- Ta2GeP (Pc): DFT (LDA) theoretical VBM–CBM gap 0.0 eV
- AlB2-type TiB2, -2.25% uniaxial strain along [11-20]: DFT-HSE06 theoretical VBM–CBM gap 0.0 eV; vs experimental value: unstrained TiB2 (P6/mmm): band gap = 0 eV (a metal, no gap)
- SnGeSi (C2/m, monoclinic), -2.4% biaxial strain in the (100) plane, other dimensions held: BEEF-vdW theoretical VBM–CBM gap 0.0 eV
- Cu2Au4Ni (I4/mmm, tetragonal): DFT-PBEsol theoretical VBM–CBM gap 0.0 eV
- ordered AlAs0.8Sb0.2 (I-4m2, tetragonal): DD-RSH-CAM theoretical VBM–CBM gap 1.8 eV
- Zr3STe3Se2 (P1, triclinic): HSE06+D3(BJ) theoretical VBM–CBM gap 0.0 eV
- TiSe2 (P42/mnm, tetragonal): DFT-HSE06 theoretical VBM–CBM gap 0.0 eV; vs experimental value: TiSe2 (P-3m1): band gap = 0.07 eV
- HfCu (P4/nmm): DFT-HSE06 theoretical VBM–CBM gap 0.0 eV
- CrTi4 (I4/m, tetragonal), -1.5% biaxial strain in the (001) plane: DFT-HSE06 theoretical VBM–CBM gap 0.0 eV
- Co3NiAl8 (Pm-3m): DFT-HSE06 theoretical VBM–CBM gap 0.0 eV
- Ag3PS4 (Pmn21, orthorhombic), +1.5% biaxial strain in the (001) plane, other dimensions held: r²SCAN+D3(BJ)-ATM theoretical VBM–CBM gap 1.5 eV; vs experimental value: unstrained Ag3PS4 (Pmn21): band gap = 2.43 eV (powder, diffuse reflectance)
- beta-HgS, -0.5% uniaxial strain along [001]: DFT-HSE06 theoretical VBM–CBM gap 0.4 eV; vs experimental value: HgS (F-43m): optical gap = 0.54 eV (film, absorption edge from transmission and reflection)
- Ga2BiAsO8 (Cmmm), on the lattice of Ga2BiSbO8: DFT-HSE06 theoretical VBM–CBM gap 0.7 eV
- chalcopyrite AlAgSe2, +1% uniaxial strain along [100]: DFT-HSE06 theoretical VBM–CBM gap 2.3 eV; vs experimental value: unstrained AlAgSe2 (chalcopyrite, I-42d): band gap = 2.55 eV
- SnSr6GeNF (F-43m, cubic): SG4 theoretical VBM–CBM gap 0.0 eV
- stannite Cu2MnSnS4 (I-42m), +1.5% biaxial strain in the (110) plane, other dimensions held: PBEsol+DMFT theoretical VBM–CBM gap 0.6 eV; vs experimental value: unstrained Cu2MnSnS4 (stannite, I-42m): band gap = 1.59 eV (direct)